## lautite (CuAsS)
PET-OMAD-S (machine-learned potential) results
volume: 18.9 A^3/atom
expt.: volume = 19.37 Å³/atom (diffraction)

## hexagonal Na3Sb (P63/mmc), +1% uniaxial strain along [1-100]
DFT-PBEsol results
average lateral strain: -0.205 %

## Cu3Au-type Pt₃V, -1.5% (111) biaxial strain
DFT-PBEsol results
total magnetic moment per atom: 0.32 μB/atom
expt.: unstrained Pt3V (Cu3Au type, Pm-3m): saturation moment per atom = 0.0253 μB (atomically ordered)

## hexagonal Pd₅La (P6/mmm)
DFT-PBEsol results
volumetric mass density: 10.32 g/cm^3
average nearest-neighbour interatomic distance: 2.735 Å
lattice parameter a: 5.308 Å
c lattice constant: 4.426 Å
avg. 1NN shell distance (Pd site): 2.679 Å
expt.: a = 5.3, c = 4.431 Å (diffraction)

## tetragonal TiFeLa₂O₆ (P4/mmm)
DFT (LDA) results
remark: doubtful
electronic DOS in a window of about ±0.2 eV centered on the Fermi energy: 0.334 states/eV per atom
spin polarisation in the vicinity of the Fermi level: -41.37 %
largest single-site spin moment (m_max): 2.727 Bohr magnetons

## rhombohedral CdCl₂ (R3̄m), in the CdBr₂ lattice
rev-vdW-DF2 results
second-order elastic constant C33: 0.70 GPa
second-order elastic constant C44: 1.75 GPa
ν (Hill average): 0.193

## hexagonal CuLiH₂ (P6₃/mmc)
DFT-PBE results
volumetric mass density: 4.080 g/cm^3
average nearest-neighbour interatomic distance: 1.948 Å
lattice parameter a: 2.697 Å
c lattice constant: 9.370 Å
smallest separation between any copper atom and another atom: 1.949 Å

## trigonal ordered Sn₀.₂Si₀.₈C (P3m1), -2.4% (0001) biaxial strain
PET-OMat-S (machine-learned potential) results
volume: 11.1 A^3/atom

## AuFeTe2 (Cm), +4.5% uniaxial strain along [100]
DFT-PBEsol results
lattice parameter a: 7.607 Å
lattice constant b: 4.190 Å
c lattice constant: 7.253 Å
volumetric mass density: 7.794 g/cm^3
average nearest-neighbour interatomic distance: 2.543 Å
shortest Fe–neighbor distance in the first coordination shell: 2.474 Å

## trigonal ordered W₀.₅Mo₀.₅Al₅ (P312), external pressure of 12 GPa
MS2 results
electronic DOS in a window of about ±0.4 eV centered on the Fermi energy: 0.161 states/eV per atom

## rhombohedral ordered ScGa₀.₅Al₀.₅O₃ (R3), external pressure of 10 GPa
DFT-PBEsol results
lattice parameter a: 5.065 Å
c lattice constant: 13.11 Å
volumetric mass density: 4.835 g/cm^3
average nearest-neighbour interatomic distance: 1.910 Å
shortest Al–neighbor distance in the first coordination shell: 1.853 Å
largest Al–ligand distance in the first coordination shell: 1.937 Å

## orthorhombic PbAs₂S₄ (Pnma), external pressure of 8 GPa
DFT-PBE results
largest S–ligand distance in the first coordination shell: 2.487 Å
ΔV/V_0: -16.56 %

## TiMoTe4 (C2/m)
DFT (LDA) results
remark: doubtful: it includes the strain energy of another functional's geometry
formation energy from the elements: -0.37 eV atom⁻¹

## hexagonal VTaN₂ (P6̄), applied [11̄00]–[112̄0] shear of +1.8%
DFT-PBEsol results
electronic DOS in a window of about ±0.4 eV centered on the Fermi energy: 0.232 states/eV per atom
E(ε) − E(0): 1.588 meV per atom
shear component of the stress tensor: 2.729 GPa

## rhombohedral ReCl₆ (R3̄), under uniaxial strain of -3% in the [0001] direction, other dimensions fixed
DFT (LDA) results
remark: doubtful
E(ε) − E(0): 4.059 meV per atom
uniaxial stress σ (positive in tension): -2.239 GPa

## Ti3AlC (Pm-3m), at 6 GPa
DFT-PBEsol results
lattice parameter a: 4.094 Å
volumetric mass density: 4.419 g/cm^3
average nearest-neighbour interatomic distance: 2.217 Å
shortest C–neighbor distance in the first coordination shell: 2.047 Å
largest C–ligand distance in the first coordination shell: 2.047 Å
ΔV/V_0: -3.386 %
expt.: Ti3AlC (perovskite, Pm-3m) at ambient pressure: a = 4.156 Å

## trigonal Ti₂SrSi₂ (P3̄m1)
PET-OMat-S (machine-learned potential) results
lowest optical-branch frequency at the BZ center (negative for an imaginary mode): 105.2 cm^-1

## tetragonal HfO₂ (P4₂/nmc), +0.8% (001) biaxial strain
DFT-PBEsol results
lattice parameter a: 3.581 Å
c lattice constant: 5.115 Å
volumetric mass density: 10.66 g/cm^3
average nearest-neighbour interatomic distance: 2.065 Å
shortest Hf–neighbor distance in the first coordination shell: 2.065 Å
largest Hf–ligand distance in the first coordination shell: 2.065 Å
expt.: unstrained HfO2 (phase not stated): density = 10.108 g/cm³ (X-ray diffraction)

## trigonal ordered Cd₀.₅Zn₀.₅S (P3m1), external pressure of 6 GPa
DFT-PBE results
volume: 21.1 A^3/atom

## trigonal Nb₂RuN₃ (P3̄m1)
DFT-PBEsol results
electronic DOS in a window of about ±0.2 eV centered on the Fermi energy: 0.359 states/eV per atom

## tetragonal ordered Ba₀.₅Ca₀.₅TiO₃ (P4/mmm)
DFT-PBEsol results
average electron effective mass: 0.55 m₀

## Ta2B (P-3m1)
MACE-MPA-0 (machine-learned potential) results
remark: without LO-TO splitting
highest phonon wavenumber at q = 0 (without LO–TO splitting): 530 cm^-1

## monoclinic ordered Hf₀.₅Ti₀.₅Ge₀.₅Si₁.₅ (C2), -1.6% (010) biaxial strain
DFT-PBE results
lattice parameter a: 4.917 Å
lattice constant b: 8.606 Å
c lattice constant: 4.978 Å
volumetric mass density: 6.937 g/cm^3
average nearest-neighbour interatomic distance: 2.578 Å
shortest Ge–neighbor distance in the first coordination shell: 2.571 Å

## InGaSeTe (P-6m2)
DFT (LDA) results
remark: doubtful: it includes the strain energy of another functional's geometry
formation energy from the elements: -0.38 eV atom⁻¹

## trigonal Al₂LuYO₆ (P3̄m1), external pressure of 5 GPa
DFT-PBEsol results
lattice parameter a: 3.367 Å
c lattice constant: 11.29 Å
volumetric mass density: 6.197 g/cm^3
average nearest-neighbour interatomic distance: 1.910 Å
shortest O–neighbor distance in the first coordination shell: 1.801 Å
largest O–ligand distance in the first coordination shell: 1.944 Å

## monoclinic Sn₂Ni₃Cu₂ (Cm)
DFT-PBE results
shortest Sn–neighbor distance in the first coordination shell: 2.533 Å
largest Sn–ligand distance in the first coordination shell: 3.134 Å

## trigonal ordered NbWSe₃.₅Te₀.₅ (P3m1)
PBE+D3(BJ) results
volumetric mass density: 8.128 g/cm^3
average nearest-neighbour interatomic distance: 2.581 Å
lattice parameter a: 3.377 Å
c lattice constant: 25.53 Å
mean bond length between the Nb site and its 6 nearest neighbours: 2.586 Å

## hexagonal Al₃Eu₂CaSi₃ (P6₃/mmc)
PBE+U results
formation energy from the elements: -0.43 eV atom⁻¹

## orthorhombic Cr₂OTeI₂ (Pmm2)
rev-vdW-DF2 results
formation energy from the elements: -0.53 eV atom⁻¹

## cubic AuCa₂As (Fm3̄m), +1.5% (110) biaxial strain
DFT-PBEsol results
lowest optical-branch frequency at the BZ center (negative for an imaginary mode): 53.84 cm^-1

## rhombohedral ordered Mg₀.₅Zn₀.₅O (R3m), external pressure of 4 GPa
DFT-PBEsol results
volume: 11.5 A^3/atom

## rhombohedral Fe₃CrO₆ (R3), +1% (0001) biaxial strain
DFT-PBE results
strain component in the direction normal to (0001): -0.903 %